First-principles data

crystal  space group  case  theory  remark  result  experimental value
V11CoB8  #10  -  GGA-PBE  -  largest single-site spin moment (m_max) 1.230 μB  -
Bi2RuAlO6  #225  at p = 2 GPa  DFT-LDA  doubtful  largest single-site spin moment (m_max) 0.004 μB  -
Ca3Mg3Gd2  #166  (0001) biaxial strain, ε = +2.4%  GGA-PBEsol  -  largest single-site spin moment (m_max) 6.925 μB; E_strain 7.266 meV/atom; half-trace of the in-plane stress tensor (compression negative) 1.618 GPa  -
manganese telluride  #225  (111) biaxial strain, ε = +1.5%  HSE06 hybrid DFT  not the ground state  largest single-site spin moment (m_max) 4.552 μB  unstrained MnTe (NiAs type, P63/mmc): ordered moment = 5 μB (for Mn)
NbWCo4  #216  +3% strain along the [001] axis, no transverse cell relaxation  GGA-PBEsol  doubtful  largest single-site spin moment (m_max) 0.293 μB  -
RbFeF3  Pm-3m  -  LDA (VWN)  not the ground state  largest single-site spin moment (m_max) 3.443 μB  ordered moment = 4.6 μB (for Fe)
Ba2NiMoSe6  Fm-3m  -  WC  doubtful  largest single-site spin moment (m_max) 0.666 μB  -
thiospinel iron chromium sulfide  -  (001) biaxial strain, ε = -1.5%  GGA-PBE  not the ground state  largest single-site spin moment (m_max) 3.076 μB; E_strain 3.322 meV/atom; half-trace of the in-plane stress tensor (compression negative) -1.846 GPa  unstrained FeCr2S4 (Fd-3m): ordered moment = 3.69 μB (for Fe, 4 K, neutron powder diffraction)
HfMoSe2Te2  -  sheet  HSEsol  doubtful: differences from other cells or methods may come from unequal k-meshes, smearings or other settings  largest single-site spin moment (m_max) 1.541 μB  -
Rb2ReF6  #164  -  GGA-PBE  doubtful  largest single-site spin moment (m_max) 1.462 μB  -
Pb2FeBiO6  #123  -  LAK  -  largest single-site spin moment (m_max) 3.860 μB  -
BaVCrO4  Pmmn  -  PBE+U  -  largest single-site spin moment (m_max) 2.920 μB  -
NbZrTi2O8  #25  -  GGA-PBEsol  -  largest single-site spin moment (m_max) 0.279 μB  -
Ni2Cu2N  #123  -  r2SCAN+rVV10  -  largest single-site spin moment (m_max) 0.530 μB  -
Sc2CrRh5B2  P4/mbm  -  GGA-PBE  -  largest single-site spin moment (m_max) 2.620 μB  -
Sr7NiPt2O12  #155  -  PBE+U  -  largest single-site spin moment (m_max) 1.780 μB  -
HfMoN2F2  #115  in the unit cell of HfZrN2F2  rVV10  -  largest single-site spin moment (m_max) 1.798 μB  -
LaBiFe2O6  R3  -  HSE06 hybrid DFT  -  largest single-site spin moment (m_max) 4.043 μB  -
VCu4In  #186  -  GGA-PBE  -  largest single-site spin moment (m_max) 2.270 μB  -
BaSrCo2F8  #11  -  PBE+U  -  largest single-site spin moment (m_max) 2.780 μB  -
Fe5CdO8  #119  -  PBE+U  -  largest single-site spin moment (m_max) 4.300 μB  -
V3GeSe8  -  sheet  GGA-PBE  -  largest single-site spin moment (m_max) 0.857 μB  -
BaFe2TiO6  #146  in the unit cell of BaFe2HfO6  GGA-PBEsol  -  largest single-site spin moment (m_max) 3.669 μB  -
Ti2TaVSe8  #35  -  GGA-PBEsol  doubtful  largest single-site spin moment (m_max) 1.182 μB  -
Ca2Mn2N  P4/mmm  -1% biaxial strain in the (001) plane  r2SCAN+rVV10  doubtful: differences from other cells or methods may come from unequal k-meshes, smearings or other settings  largest single-site spin moment (m_max) 4.165 μB  -
NaMn2SnF9  #15  -  PBE+U  -  largest single-site spin moment (m_max) 3.880 μB  -
Rb3Ni2F7  #139  -  r2SCAN meta-GGA  -  largest single-site spin moment (m_max) 1.740 μB  -
rhombohedral lanthanum ferrite  -  magnetic moments reversed on every other (0001) plane  WC  -  largest single-site spin moment (m_max) 3.797 μB  LaFeO3 (Pnma): ordered moment = 4.6 μB (for Fe)
K2NiF4-type Sr2CrO4  -  -  vdW-DF  not the ground state  largest single-site spin moment (m_max) 1.815 μB  -
K2MnNiF8  #14  -  PBE+U  -  largest single-site spin moment (m_max) 3.080 μB  -
hexagonal Gd2O3  P-3m1  +0.5% biaxial strain in the (0001) plane  LDA (VWN)  -  largest single-site spin moment (m_max) 6.875 μB  -
Ca2Ni6P5  #139  -  GGA-PBE  -  largest single-site spin moment (m_max) 0.000 μB  -